Calculations on vanadium gallium sulfide (VGaS<sub>2</sub>) in R-3m with PET-OMAD-S (machine-learned potential) yield a mean atomic volume of 17.0 Å³/atom.

With DFT-LDA, we obtain for HgMg2S2Te in P3m1 (+1% uniaxial strain along [0001]) a mean atomic volume of 26.2 Å³/atom.

In experiments on MgS (Fm-3m), the volume is 17.61 Å³/atom (diffraction). Calculations on rock-salt MgS in Fm-3m with DFT (PBEsol) yield a mean atomic volume of 17.4 Å³/atom.

Calculations on intermetallic Nb<sub>2</sub>Mo<sub>5</sub> in I4/mmm ([110] axis strained uniaxially by +0.8%) with DFT (PBEsol) yield a mean atomic volume of 15.9 Å³/atom.